Computed values

Cu4Cd2HfSnS8 (Amm2), +0.8% uniaxial strain along [100] by HSE06 => lattice constant a 8.023 Å, lattice constant b 7.957 Å, lattice constant c 10.79 Å, density 4.978 g/cm³, mean distance to the nearest neighbour 2.380 Å, shortest distance from Hf to its first shell of neighbours 2.397 Å
La2Ag3Al (#69) by vdW-DF-cx => calculated band gap 0.00 eV
C10H8Br2Cl2N2Pt (#2), at 2 GPa by rVV10 (remark: without LO-TO splitting) => highest zone-center phonon 3147 cm-1
C28H16N2 (#15) by rVV10 => lattice constant a 10.88 Å, lattice constant b 23.90 Å, density 1.375 g/cm³, mean distance to the nearest neighbour 1.170 Å, β of the conventional cell 97.19 °, shortest distance from N to its first shell of neighbours 1.348 Å [observed: a = 11.053, b = 23.965, c = 7.263 Å (190 K, on the paper's own axes)]
Be4OsGe (F-43m), on the lattice of Be4FeGe by PBEsol => Poisson's ratio (Hill average) 0.322, longitudinal speed of sound in a polycrystal 6.643 km/s, transverse speed of sound in a polycrystal 3.401 km/s, elastic Debye temperature 551.7 K
strontium dioxide (#62), -1.6% isotropic strain within the (001) plane by TPSSh => reflectance at 589 nm 6.601 %, refractive index at 589 nm 1.692, extinction coefficient at 589 nm 0.000, refractive index at 193 nm 1.841, extinction coefficient at 193 nm 0.154
MgCd3SeTe3 (P3m1), -2.4% biaxial strain in the (0001) plane by LDA (VWN) => calculated band gap 0.31 eV
CuGeS3 (#11) by rev-vdW-DF2 => volume 20.7 Å³/atom
monoclinic Pt3Si, -1.5% isotropic strain within the (001) plane by r2SCAN => longest distance from Pt to its first shell of neighbours 3.164 Å, strain normal to the (001) plane 2.062 %
Ta4Pt5Pd (#123), uniaxial [100] strain of +3% by r2SCAN (remark: doubtful) => energy relative to the unstrained cell 12.13 meV/atom
V8Pt (#139) by HSE06 => calculated band gap 0.00 eV
CrB-type scandium monosilicide (#63), at 2 GPa by MS1 => density of states within about 0.2 eV of the Fermi level 0.480 states/eV per atom, mean Fermi velocity 4.660 10⁵ m/s
Ti3Pt2NiGe3 (P3m1) by PBEsol => volume 16.4 Å³/atom
Ta3MnO8 (#8), in the unit cell of V3MnO8 by PBEsol => density of states within about 0.4 eV of the Fermi level 0.206 states/eV per atom, spin polarisation near the Fermi level 9.74 %, largest spin moment on one atom 3.123 μB
tetragonal calcium disilicide by r2SCAN => calculated band gap 0.00 eV [observed: band gap = 0 eV (α-ThSi2 type, a metal, no gap)]
C4H5BrClN3 (#2), (001)-plane biaxial strain: +4.5%, cell clamped out of plane by rVV10 => energy relative to the unstrained cell 4.663 meV/atom, mean in-plane stress, positive in tension 1.160 GPa
BeHgGe2P4 (#39) by r2SCAN => formation energy -0.10 eV/atom
Ru4CuGa5 (#123) by PET-MAD-S 1.6 (machine-learned potential) => volume 13.4 Å³/atom
Ti4GeN2 (#63), uniaxial [100] strain of +3% by r2SCAN => density of states within about 0.4 eV of the Fermi level 0.456 states/eV per atom, energy relative to the unstrained cell 7.743 meV/atom, uniaxial stress, positive in tension 6.661 GPa
CrFeSi2 (#225) by PET-OMat-S (machine-learned potential) => bulk modulus 186 GPa
C10H10Cl6IN2P (#12) by HSE06+D3(BJ) => calculated band gap 3.35 eV
BaZnGe2O6 (#148) by HSE06 => bulk modulus 113 GPa
Mn5Fe2Co3 (#123) by PET-OMat-S (machine-learned potential) => bulk modulus 176 GPa
trititanium aluminide (#194), -1% isotropic strain within the (11-20) plane by PBEsol => energy relative to the unstrained cell 2.176 meV/atom, mean in-plane stress, positive in tension -2.272 GPa
C18H10F3NO6S4 (#2), at 2 GPa by PBE0 => calculated band gap 2.40 eV
TiPdNi4 (#216), uniaxial [001] strain of -1.2% by WC => density of states within about 0.2 eV of the Fermi level 1.071 states/eV per atom
Cs6TaNbTe8 (#215) by PBEsol => onset of strong absorption (10 per μm) 1.821 eV, reflectance at 589 nm 25.30 %, refractive index at 589 nm 2.844, extinction coefficient at 589 nm 0.671, refractive index at 193 nm 1.598, extinction coefficient at 193 nm 1.358
SnSSe (#186), +1% isotropic strain within the (0001) plane by HSE06 => calculated smallest direct gap 1.752 eV
InBiSe2 (#123) by r2SCAN => density 7.325 g/cm³, mean distance to the nearest neighbour 2.989 Å, lattice constant a 4.274 Å, lattice constant c 5.979 Å, mean distance from the Bi site to its 6 nearest neighbours 3.011 Å
TiMo3Se6Te2 (#44), at 4 GPa by r²SCAN+D3(BJ) => lattice constant a 3.347 Å, lattice constant b 25.09 Å, lattice constant c 5.836 Å, density 7.216 g/cm³, mean distance to the nearest neighbour 2.543 Å, shortest distance from Ti to its first shell of neighbours 2.513 Å
AmOCl (P4/nmm), +2.25% uniaxial strain along [110], other dimensions held by r2SCAN (remark: doubtful) => density of states within about 0.2 eV of the Fermi level 0.630 states/eV per atom, spin polarisation near the Fermi level 100 %
WTi4 (C2/m) by EAM (force field) => bulk modulus 137 GPa